{"compound": "ilmenite-type MgGeO3", "space_group": "R-3", "system": "-1% uniaxial strain along [0001]", "method": "PET-OMAD-S (machine-learned potential)", "energy relative to the unstrained cell [meV/atom]": 0.729, "uniaxial stress, positive in tension [GPa]": -2.402}
{"compound": "tungsten digermanide", "space_group": "P6_222", "method": "SevenNet-0 (machine-learned potential)", "volume [Å³/atom]": 15}
{"compound": "antiperovskite tetramanganese nitride", "experimental value": "saturation moment per atom 0.22 μB", "method": "r2SCAN+rVV10", "net magnetic moment [μB/atom]": 2.8}
{"compound": "CCuNS", "space_group": "P6_3mc", "method": "mBEEF", "hole mass (harmonic mean over directions) [m_e]": 0.899}
{"compound": "PbSe3SnZn", "space_group": "P3m1", "method": "r2SCAN", "formation energy [eV/atom]": -0.5}
{"compound": "Au2CuMg3Y3", "space_group": "P-62m", "system": "biaxial ε_∥ = +2.4%, (11-20) plane", "method": "r2SCAN", "lattice constant a [Å]": 7.674, "lattice constant c [Å]": 4.103, "density [g/cm³]": 6.491, "mean distance to the nearest neighbour [Å]": 2.865, "shortest distance from Cu to its first shell of neighbours [Å]": 2.706, "longest distance from Cu to its first shell of neighbours [Å]": 2.755}
{"compound": "Cd2SnS2Te", "space_group": "P-3m1", "system": "on the lattice of Pb2SnS2Te", "method": "LDA", "calculated band gap [eV]": 0.0}
{"compound": "TlAlPAs", "space_group": "I41md", "method": "r2SCAN", "formation energy [eV/atom]": 0.0}
{"compound": "GeO8Ti2Zr", "space_group": "Cm", "system": "10 GPa", "method": "HSEsol", "calculated band gap [eV]": 4.1}
{"compound": "TiMoTaC3", "space_group": "P3m1", "system": "at 12 GPa", "method": "vdW-DF3-opt2", "volume [Å³/atom]": 10}
{"compound": "SRO", "space_group": "P6_3mc", "system": "20 GPa", "experimental value": "SrRuO3 (Pnma) at ambient pressure: volume 12.08 Å³/atom (diffraction)", "method": "MACE-MPA-0 (machine-learned potential)", "volume [Å³/atom]": 12}
{"compound": "Cs2MnF5", "space_group": "P4/mmm", "method": "PBEsol", "remark": "not the ground state; doubtful: the gap is so narrow that the bands may be inverted", "hole mass (harmonic mean over directions) [m_e]": 1.629}